First-principles data

When SrCaLa2Pd4As4 (C2/m) is calculated with PET-OMat-S (machine-learned potential), the bulk modulus B is 74 GPa.
When rhombohedral ordered Ga0.75Al0.25P0.5Sb0.5 (R3m) is calculated with SevenNet-0 (machine-learned potential), the elastic stiffness constant C44 is 13.46 GPa, the ν (Hill average) is 0.330, the estimated Vickers hardness (empirical correlation) is 2.763 GPa, the polycrystalline longitudinal sound velocity is 4.016 km s⁻¹, the polycrystalline shear wave velocity is 2.023 km s⁻¹ and the Debye temperature Θ_D from the average sound velocity is 230.5 K.
When rhombohedral ordered Sc0.4Ga0.2Al0.4N (R3m) is calculated with EV93, the hole conductivity effective mass (directional harmonic mean) is 0.692 m0.
As measured, unstrained SiO2 (P42/mnm) has an optical gap of 8.75 eV (single crystal, 290 K, optical absorption threshold). We ran HSE06 on orthorhombic tridymite (SiO2) (C2221) (+0.8% uniaxial strain along [100]) and found that its computed minimum vertical band gap is 7.380 eV, its energy relative to the unstrained structure is 0.184 meV atom⁻¹ and its stress along the uniaxial loading direction (positive for tension) is 0.462 GPa.
When monoclinic Ag2CdSnSTe3 (Cm) (-2% [010] uniaxial strain) is calculated with PET-OMat-S (machine-learned potential) (remark: without LO-TO splitting), the highest phonon wavenumber at q = 0 (without LO–TO splitting) is 271 cm⁻¹.
Experiment gives unstrained PtSi (Pnma) a volume of 14.95 Å³/atom (diffraction). When orthorhombic PtSi (Pnma) ((100)-plane biaxial strain: +3%) is calculated with r2SCAN, the cell volume per atom is 16 Å³ per atom.
When monoclinic Ba3NF3 (P21/m) is calculated with HISS+SOC, the computed VBM–CBM gap is 2.6 eV.
We ran r2SCAN+rVV10 on D019 WCo3 (P63/mmc) (-2% biaxial strain in the (0001) plane) and found that its D(E) averaged from about 0.2 eV below to about 0.2 eV above E_F is 0.586 states/eV per atom, its degree of spin polarisation around E_F is 15.26 %, its highest spin magnetic moment among all atomic sites is 0.712 μ_B, its energy relative to the unstrained structure is 19.63 meV atom⁻¹ and its avg. in-plane stress (+ = tension) is -14.71 GPa.
When Li3Te2 (P-3m1) is calculated with r2SCAN, the D(E) averaged from about 0.2 eV below to about 0.2 eV above E_F is 0.610 states/eV per atom, the polarization-averaged intraband plasma energy is 3.338 eV, the basal-plane Drude plasma energy ħω_p is 2.517 eV, the ħω_p,c is 4.557 eV, the product of resistivity and electron mean free path, averaged over directions is 19.12 10⁻¹⁶ Ω m² and the in-plane ρλ product is 30.85 10⁻¹⁶ Ω m².
We ran PBEsol on cubic RbNa2Bi (Fm-3m) and found that its computed VBM–CBM gap is 0.0 eV.
When AgCNS (C2/c) is measured, the band gap is 3.4 eV (powder, nanostructure, diffuse reflectance). When AgCNS (C2/c) (at 16 GPa) is calculated with PBEsol, the computed VBM–CBM gap is 1.2 eV.
When tetragonal VNb2Mn3 (P4/mmm) is calculated with r2SCAN, the heat of formation is 0.0 eV per atom.
When tetragonal Y3Ru2Ag (P4/mmm) is calculated with WC, the D(E) averaged from about 0.4 eV below to about 0.4 eV above E_F is 0.539 states/eV per atom.
We ran GFN1-xTB (tight binding) on SnSi3Ge4 (P3m1) (at 1.5 GPa) and found that its D(E) averaged from about 0.2 eV below to about 0.2 eV above E_F is 0.097 states/eV per atom.
When La2AsSb (P4/mmm) is calculated with HSE06 (remark: without LO-TO splitting), the highest phonon wavenumber at q = 0 (without LO–TO splitting) is 154 cm⁻¹.
When tetragonal Hg4RhNi (I4/mmm) is calculated with HSE06, the cell volume per atom is 21 Å³ per atom.
We ran PET-OMat-S (machine-learned potential) on L12 NbRh3 ((110)-plane biaxial strain: +1.5%) and found that its energy relative to the unstrained structure is 9.901 meV atom⁻¹ and its avg. in-plane stress (+ = tension) is 6.978 GPa.
When tetragonal ordered Mg0.5Zn0.5S (P-4m2) is calculated with PBEsol, the heat of formation is -1.1 eV per atom.
When TaNbGe (I4mm) (on the lattice of TaNbSn) is calculated with r2SCAN, the intrinsic resistivity at 300 K is 35 μΩ cm.
We ran PBEsol on IrPdCuGa (F-43m) (at 10 GPa) and found that its frequency of the lowest Γ-point optical mode (negative values denote imaginary frequencies) is 164.8 cm⁻¹.
When trigonal Mg2ZrN2 (P-3m1) is calculated with LDA, the cell volume per atom is 13 Å³ per atom.
When rhombohedral LiSc2TaO6 (R3) ((0001)-plane biaxial strain: +2.25%) is calculated with WC, the computed minimum vertical band gap is 4.076 eV.
We ran HSE06 on tetragonal Ca4IrRhAg2N2 (I4/mmm) and found that its D(E) averaged from about 0.4 eV below to about 0.4 eV above E_F is 0.344 states/eV per atom, its Voigt–Reuss–Hill shear modulus is 43.50 GPa, its polycrystalline Young's modulus (Hill) is 110.4 GPa, its highest Gamma-point phonon wavenumber of the calculated cell is 837.2 cm⁻¹, its formation energy referenced to the P4/mmm phases of Ca2RhAgN and Ca2IrAgN is -3.648 meV atom⁻¹ and its ν (Hill average) is 0.269.
We ran r2SCAN+D4 on tetragonal Be2Zn3S4Se (I-4m2) and found that its cell volume per atom is 18 Å³ per atom.
We ran GFN1-xTB (tight binding) on orthorhombic SnGe2 (Imm2) (remark: without LO-TO splitting) and found that its highest phonon wavenumber at q = 0 (without LO–TO splitting) is 249 cm⁻¹.
We ran SCAN on trigonal Sc2AlN3 (P-3m1) ((0001)-plane biaxial strain: -1.5%) and found that its energy relative to the unstrained structure is 8.850 meV atom⁻¹ and its avg. in-plane stress (+ = tension) is -9.109 GPa.
We ran r2SCAN on rhombohedral In5Al2Sb3As4 (R3m) and found that its D_calc is 5.172 g/cc, its average nearest-neighbor distance is 2.635 Å, its length of lattice vector a is 4.372 Å, its unit cell dimension c is 75.22 Å and its average Al-site bond length (4 nearest neighbors) is 2.625 Å.
We ran vdW-DF on monoclinic GaSiTe (C2/m) and found that its cell volume per atom is 30 Å³ per atom.
We ran r2SCAN+rVV10 on tetragonal MoIr (P4/mmm) and found that its D(E) averaged from about 0.2 eV below to about 0.2 eV above E_F is 0.465 states/eV per atom and its mean carrier speed at the Fermi energy is 7.869 10⁵ m/s.
Experimentally, Ni (Fm-3m) has a saturation moment per atom of 0.606 μB (at absolute zero). We ran TPSS on hcp Ni and found that its net magnetic moment μ is 0.6 μB per atom.
We ran PBEsol on tetragonal ordered Hf0.5Zr0.5Ag (P4mm) and found that its D(E) averaged from about 0.2 eV below to about 0.2 eV above E_F is 0.538 states/eV per atom, its mean carrier speed at the Fermi energy is 4.791 10⁵ m/s, its Voigt–Reuss–Hill shear modulus is 56.21 GPa, its polycrystalline Young's modulus (Hill) is 147.0 GPa, its elastic stiffness constant C11 is 170.6 GPa and its elastic stiffness constant C12 is 106.1 GPa.
When tetragonal Sc2TiMgN (P4/mmm) is calculated with r2SCAN, the D(E) averaged from about 0.4 eV below to about 0.4 eV above E_F is 0.676 states/eV per atom and the highest Gamma-point phonon wavenumber of the calculated cell is 500.6 cm⁻¹.